First-principles data

compound; symmetry; case; lab value; method; atomic volume [A^3/atom]
CrTiN2; P4/mmm; [001] axis strained uniaxially by -1%; -; PBE; 9.2
Ta3W2C5; I4/mmm; at 6 GPa; -; PBE; 10.8
Al3P2As; P3m1; -; -; GFN1-xTB (tight binding); 21.5
ordered In0.5Ga0.5Se0.5Te0.5; R3m; -; -; PBE+D4; 29.4
SnSi2O6; C222; -; -; PBE; 16.5
LaGe2NbO6; Amm2; -; -; SevenNet-0+D3(BJ) (machine-learned potential); 17.1
ordered PbS0.25Se0.5Te0.25; Cm; biaxial ε∥ = -1.5%, (100) plane; -; GFN1-xTB (tight binding); 26.0
ordered CdS0.25Te0.75; P-4m2; -; -; PBE; 33.5
tungsten disilicide; Fm-3m; -; WSi2 (I4/mmm): volume 13.48 Å³/atom (diffraction); PBE; 17.1
ordered W0.75Mo0.25Se2; P-6m2; -; -; LDA; 19.4
Ta2NbAl9; Fmmm; -; -; PET-OMat-S (machine-learned potential); 16.0
NaCuTiN2; P-4m2; -; -; PET-MAD-S 1.6 (machine-learned potential); 14.1